crystal; symmetry; case; method; remark; result; experiment
CoNi3Si8; Cmmm; +1% biaxial strain in the (001) plane; MACE-MPA-0 (machine-learned potential); -; "energy difference ΔE with respect to the unstrained lattice 2.100 meV per atom; half-trace of the in-plane stress tensor (compression negative) 2.466 GPa"; -
ZnO; P63mc, no. 186; -; GLLB-SC; -; calculated direct band gap 2.244 eV; ZnO (wurtzite, P63mc): band gap 3.2 eV
HfZrTi2O8; P-4m2, no. 115; -; AM05; -; average volume per atom 13 Å^3/atom; -
LiCuMn2O4; P-1, no. 2; -3.6% biaxial strain in the (001) plane; DFT-PBE; -; total magnetic moment per atom 1.0 μB/atom; -
B2 LiHg; -; -1.5% uniaxial strain along [110]; DFT-PBEsol; -; lowest q = 0 optical phonon frequency ν_opt (minus sign if imaginary) 275.9 cm-1; -
FeRu; P4/mmm, no. 123; -; DFT-PBEsol; doubtful; "unit-cell parameter a 2.570 angstrom; unit-cell edge length c 3.546 angstrom; mass density 11.13 g/cm3; mean nearest-neighbour distance 2.539 angstrom; shortest Fe–X distance (X in the first shell) 2.539 angstrom; distance from Fe to its farthest first-shell neighbor 2.570 angstrom"; -
Mg3SSe2; P3m1; -; DFT (LDA); doubtful: the cell isn't fully relaxed; average volume per atom 25 Å^3/atom; -
ordered Al0.75Ga0.25N; Pm-3m, no. 221; at 12 GPa; DFT-PBEsol; without LO-TO splitting; highest phonon wavenumber at q = 0 (without LO–TO splitting) 719 cm-1; -
Na3AsSe4; P-421c, no. 114; +1.5% biaxial strain in the (001) plane; PET-OMat-S (machine-learned potential); -; "energy difference ΔE with respect to the unstrained lattice 1.188 meV per atom; half-trace of the in-plane stress tensor (compression negative) 0.483 GPa"; -
VOCl; Pmmn, no. 59; -; LAK; -; total magnetic moment per atom 0.7 μB/atom; -
SrCaTi2O6; I-42m, no. 121; -3% biaxial strain in the (001) plane; DFT-PBE; doubtful; electron band mass 0.94 m₀; -
NiCrO4; Cmcm, no. 63; -; DFT-PBEsol; -; total magnetic moment per atom 0.3 μB/atom; -
body-centered cubic Na; -; -; DFT-PBEsol; -; "DOS within ~0.2 eV of E_F 0.458 states/eV per atom; average Fermi velocity 10.71 10⁵ m/s; G_VRH 2.82 GPa; E_Hill 7.57 GPa; elastic stiffness c11 8.86 GPa; elastic stiffness c12 7.40 GPa"; shear modulus 2.1 GPa (Voigt-Reuss-Hill average of measured elastic constants), Young's modulus 6.79 GPa (bcc), C11 7.59 GPa (single crystal, 298 K), C12 6.2 GPa (bcc, 298 K)
Sr2SnTiO6; P4/mmm, no. 123; -; DFT-PBE; -; "unit-cell parameter a 4.030 angstrom; unit-cell edge length c 8.026 angstrom; mass density 5.577 g/cm3; mean nearest-neighbour distance 2.147 angstrom"; -
MgAl3B8; Fmmm, no. 69; -; PET-OMat-S (machine-learned potential); -; bulk modulus B 182 GPa; -
GaAlP2; P3m1; on the lattice of GaAlAs2; DFT-PBEsol; without LO-TO splitting; highest phonon wavenumber at q = 0 (without LO–TO splitting) 387 cm-1; -
rock-salt TiC; -; -; DFT-PBEsol; -; enthalpy of formation -0.9 eV atom⁻¹; formation enthalpy -183.8 kJ/mol (NaCl type)
Ga2AlPAs2; Imm2, no. 44; -; DFT-PBE; -; "unit-cell parameter a 4.005 angstrom; unit cell dimension b 12.01 angstrom; unit-cell edge length c 5.658 angstrom; mass density 4.236 g/cm3; mean nearest-neighbour distance 2.423 angstrom; shortest P–X distance (X in the first shell) 2.394 angstrom"; -
Ga4TeSe3; P3m1; -; PET-OMAD-S+D3(BJ) (machine-learned potential); -; "G_VRH 22.08 GPa; E_Hill 55.34 GPa; elastic stiffness c11 88.25 GPa; elastic stiffness c12 27.41 GPa; elastic stiffness c13 15.83 GPa; elastic stiffness c33 54.25 GPa"; -
Sc2InGaN4; Pmm2, no. 25; -; SCAN; -; calculated direct band gap 2.089 eV; -
WZ AlAs; -; +3% biaxial strain in the (0001) plane; DFT-r2SCAN; -; average volume per atom 24 Å^3/atom; unstrained AlAs (F-43m): volume 22.67 Å³/atom (diffraction)
Mn2SnTiO6; R3; -; DFT-HSE06; -; total magnetic moment per atom 0.0 μB/atom; -
Zn7S4Se3; R3m, no. 160; -; DFT-PBEsol; -; average volume per atom 21 Å^3/atom; -
ZnReS4; P2/m, no. 10; -; DFT-PBEsol; -; enthalpy of formation -0.3 eV atom⁻¹; -
2H delafossite YCuO2; -; at 6 GPa; DFT-PBE; -; "unit-cell parameter a 3.481 angstrom; unit-cell edge length c 11.36 angstrom; mass density 5.138 g/cm3; mean nearest-neighbour distance 1.924 angstrom; shortest O–X distance (X in the first shell) 1.812 angstrom; distance from O to its farthest first-shell neighbor 1.812 angstrom"; YCuO2 (P63/mmc) at ambient pressure: a = 3.522, c = 11.42 Å (powder)
Ti2Cr2FeSb2; I4/m, no. 87; -; DFT-PBE; -; maximum spin magnetic moment on a single atom 1.640 μB; -
Mo3TaS8; P-6m2, no. 187; -; DFT-PBE; doubtful; DOS within ~0.4 eV of E_F 0.172 states/eV per atom; -
Ta2O5; Cmmm, no. 65; -; DFT-PBE; -; "lowest q = 0 optical phonon frequency ν_opt (minus sign if imaginary) -27.69 cm-1; orientationally averaged electronic relative permittivity ε_r,∞ 5.435; orientationally averaged refractive index in the long-wavelength limit 2.331"; Ta2O5 (phase not stated): electronic permittivity 4.84 (refractive index squared), refractive index 2.28 (at 400 nm)
cubic perovskite BaTiO3; -; started as Pm-3m; DFT-PBEsol; -; calculated E_g 1.8 eV; band gap 3.41 eV (thermal gap from high-temperature equilibrium conductivity (above 600 C), conductivity minimum vs PO2)
ordered Li0.5K0.5Br; P4/mmm, no. 123; -; DFT-PBE; -; electron band mass 0.42 m₀; -
TiV; Cmmm; -; DFT (LDA); doubtful: it includes the strain energy of another functional's geometry; energy relative to the P-6m2 phase -104.4 meV per atom; -
La2PtAu; Amm2, no. 38; +3.6% shear strain between [010] and [100]; DFT-PBEsol; -; "DOS within ~0.2 eV of E_F 0.814 states/eV per atom; energy difference ΔE with respect to the unstrained lattice 3.229 meV per atom; tangential stress 1.117 GPa"; -